Computed values

As measured, SnSe (orthorhombic (GeS-type, Pnma)) has an ionisation energy of 4.92 eV ((100) face, XPS secondary cut-off).
Q: What does HSE06 give for the (110) surface of rock-salt SnSe (space group Fm-3m) (8.4 Å film)?
A: The ionisation energy is 4.85 eV.